Simulation summary

| Compound | Space group | Case | Functional | Remark | Result | observed |
|---|---|---|---|---|---|---|
| AlGaAs₂ | P3m1 | (0001) plane strained biaxially by +0.5% | DFT (r2SCAN) | - | lattice constant a 4.020 Å; lattice constant c 6.576 Å; density 4.449 g/cm³; mean distance to the nearest neighbour 2.461 Å; shortest distance from Al to its first shell of neighbours 2.458 Å; longest distance from Al to its first shell of neighbours 2.470 Å | - |
| AgSnGe | F-43m | constrained to the SnPtGe lattice | SOGGA | without LO-TO splitting | highest zone-center phonon 171 cm⁻¹ | - |
| WSe3 | Pm-3m | +1.6% biaxial strain in the (001) plane | PET-OMAD-S (machine-learned potential) | - | lowest optical phonon at the zone centre (negative if imaginary) -61.28 cm⁻¹ | - |
| MgCd₂SeTe₂ | Cm | - | hybrid DFT (HSE06) | - | computed band gap 1.91 eV | - |
| HgPb3S2Se2 | Pmm2 | - | PET-OMAD-S (machine-learned potential) | - | shear modulus (Hill average) 19.82 GPa; Young's modulus (Hill average) 53.04 GPa; Poisson's ratio (Hill average) 0.338; longitudinal speed of sound in a polycrystal 3.096 km/s; transverse speed of sound in a polycrystal 1.531 km/s; elastic Debye temperature 173.5 K | - |
| Hf2ZrTaN4 | P3m1 | - | MACE-MPA-0 (machine-learned potential) | - | lowest optical phonon at the zone centre (negative if imaginary) 86.52 cm⁻¹ | - |
| Al₃CuAs₂Se₂ | P-4m2 | - | SevenNet-0 (machine-learned potential) | - | formation energy -0.56 eV per atom | - |
| MgSeO₄ | Pmn2₁ | - | PET-OMat-S (machine-learned potential) | - | volume 12.4 Å³ per atom | - |
| AlMo5 | Cmmm | - | DFT (r2SCAN) | - | density of states within about 0.2 eV of the Fermi level 0.776 states/eV per atom | - |
| GaInN₂ | I-42d | (001) plane strained biaxially by +0.5% | r²SCAN0 | - | computed smallest direct gap 2.330 eV | In0.5Ga0.5N (alloy, wurtzite, P63mc): band gap 1.75 eV (film, 295 K, optical absorption) |
| Nb₄Ta₃ | I4/mmm | (001) plane strained biaxially by -0.8% | MS-B86bl | - | density of states within about 0.2 eV of the Fermi level 1.451 states/eV per atom; energy relative to the unstrained cell 1.521 meV/atom; mean in-plane stress, positive in tension -1.648 GPa | - |
| CoZn₃N | P4/mmm | - | DFT-PBEsol | - | lowest optical phonon at the zone centre (negative if imaginary) -141.5 cm⁻¹ | - |
| W₂TiC₂ | Immm | - | hybrid DFT (HSE06) | - | volume 11.6 Å³ per atom | - |
| TaNbB₂ | Pmc2₁ | - | hybrid DFT (HSE06) | - | formation energy -0.94 eV per atom | - |
| CuPdCs₂Cl₆ | I4/mmm | - | SevenNet-l3i5 (machine-learned potential) | doubtful: the cell is unstable against strain in DFT | elastic constant C44 8.53 GPa; Poisson's ratio (Hill average) 0.294; longitudinal speed of sound in a polycrystal 2.571 km/s; transverse speed of sound in a polycrystal 1.389 km/s; elastic Debye temperature 150.9 K | - |
| VTi₃Si₂ | Cmmm | - | SevenNet-l3i5 (machine-learned potential) | doubtful: it relaxed to a cell whose proportions differ from the given one's by over 8% | bulk modulus 144 GPa | - |